1. V$_{2}$CSb (P6$_{3}$/mmc, No. 194): DFT-r2SCAN antimony 5p occupation number per atom 3.5, antimony 5p band centre (filled states only, Fermi level at zero) -4.22 eV
2. intermetallic WRh$_{2}$Pd$_{4}$ (C2/m, No. 12): DFT-r2SCAN average Bader charge of W 1.18 e, average Bader charge of Rh -0.23 e, average Bader charge of Pd -0.18 e
3. Rb$_{4}$NpPu$_{3}$Te$_{8}$ (rubidium neptunium plutonium telluride) (R$\bar{3}$m, No. 166): r²SCAN+rVV10 local magnetic moment on Np 3.83 μB, local magnetic moment on Pu 5.00 μB
4. Mn$_{2}$Yb$_{2}$O$_{7}$ pyrochlore: r²SCAN+U V/N 11 Å3/atom
5. Rb$_{3}$NaAg$_{2}$H$_{6}$ (rubidium sodium silver hydride) (P$\bar{3}$m1, No. 164): DFT-r2SCAN E$_{f}$ -0.2 eV per atom
6. V (vanadium) (Pmma, No. 51): DFT-r2SCAN V/N 13 Å3/atom; vs experiment: V (Im-3m): volume = 13.86 Å³/atom (diffraction)
7. C$_{14}$H$_{10}$ClP (P2$_{1}$, No. 4): r²SCAN+rVV10 shifted to the HSE06 gap direct-transition absorption onset at α = 1 × 10⁴ cm⁻¹ 4.40 eV, calculated excess of the optical onset over the energy gap 0.10 eV, direct-transition absorption onset at α = 10 × 10⁴ cm⁻¹ 4.95 eV, direct absorption coefficient at 589 nm 0.00 per μm, theoretical maximum power conversion efficiency of a 0.5 μm thick solar cell from direct absorption 0.0 %
8. intermetallic Ba$_{3}$Au$_{4}$Ga$_{2}$ (C2/m, No. 12): DFT-r2SCAN spectral reflectance R(λ) at 450 nm 44 %, spectral reflectance R(λ) at 550 nm 57 %, spectral reflectance R(λ) at 633 nm 61 %, spectral reflectance R(λ) at 650 nm 61 %
9. ZrCuZn2 (F-43m): DFT-r2SCAN position of the reflectivity dip 490 nm, minimum reflectance of the dip 40 %
10. intermetallic Mg$_{8}$In$_{3}$ (C2/m, No. 12): DFT-r2SCAN compression modulus 44 GPa
11. Y2Pd2Al (C2/c): DFT-r2SCAN width of the photon-energy range with hyperbolic dispersion 0.00 eV, ⟨ε$_{2}$^inter⟩ (800–2500 nm) 45
12. Nb$_{2}$Co$_{6}$B (niobium cobalt boride) (Fm$\bar{3}$m, No. 225): DFT-r2SCAN absorptive part of the interband relative permittivity at 0.5 eV 54, absorptive part of the interband relative permittivity at 0.75 eV 38, absorptive part of the interband relative permittivity at 1 eV 36, absorptive part of the interband relative permittivity at 1.25 eV 32, absorptive part of the interband relative permittivity at 1.5 eV 41, absorptive part of the interband relative permittivity at 2 eV 42
13. La4YS4 (I4/m): r²SCAN+rVV10 V/N 27 Å3/atom
14. SrPdF$_{4}$ (strontium palladium fluoride) (I4/mcm, No. 140): DFT-r2SCAN B/G 3.04, speed of sound (longitudinal) 4.61 km s⁻¹, S-wave velocity V$_{S}$ 2.21 km s⁻¹, average elastic wave velocity v$_{m}$ 2.48 km s⁻¹, Θ$_{D}$ 299 K, glass limit of κ$_{lat}$ 0.82 W/mK
15. intermetallic HfCoCuIn (F$\bar{4}$3m, No. 216): DFT-r2SCAN g(E$_{F}$) 0.32 per eV per atom
16. hexagonal ScMnO$_{3}$: r²SCAN+U manganese 3d occupation number per atom 4.9, occupied Mn 3d band center relative to the valence band maximum -3.33 eV, scandium 3d occupation number per atom 1.1, occupied Sc 3d band center relative to the valence band maximum -3.42 eV, oxygen 2p occupation number per atom 5.0, occupied O 2p band center relative to the valence band maximum -3.20 eV
17. Na2SnAs2Se6 (P-3): r²SCAN+rVV10 VB1–VB2 splitting 0.31 eV
18. Nb$_{3}$AsN (Cmcm, No. 63): DFT-r2SCAN V$_{zz}$ at the As nucleus -3.86 ×10²¹ V/m², asymmetry parameter η of the As EFG tensor 0.51, magnitude of C$_{Q}$(As) 29.0 MHz, highest ν$_{NQR}$(As) 15.1 MHz, V$_{zz}$ at the N nucleus -1.92 ×10²¹ V/m², asymmetry parameter η of the N EFG tensor 0.04
19. Sr2YTcO6 (P21/c): DFT-r2SCAN E$_{hull}$ 0.0 meV atom⁻¹, cohesive energy 5.98 eV per atom, mass density 5.53 g/cm^3
20. Mg5Bi (Pmmn): DFT-r2SCAN spectral reflectance R(λ) at 450 nm 76 %, spectral reflectance R(λ) at 550 nm 78 %, spectral reflectance R(λ) at 633 nm 78 %, spectral reflectance R(λ) at 650 nm 78 %
21. PbC$_{4}$O$_{4}$ (lead squarate) (I4$_{1}$/amd, No. 141): DFT-r2SCAN average Bader charge of Pb 1.58 e, average Bader charge of C 0.86 e, average Bader charge of O -1.25 e
22. Al$_{2}$NiGeO$_{6}$ (R3, No. 146): r²SCAN+U E$_{f}$ -2.5 eV per atom
23. SrPdGa (Pnma): DFT-r2SCAN Pd–Ga nearest-neighbor distance 2.63 Å, Sr–Pd nearest-neighbor distance 3.12 Å
24. TaAl4 (I4/m): DFT-r2SCAN worst-axis resistivity scaling figure of merit ρ$_{0}$ × λ 20.7 ×10⁻¹⁶ Ω m²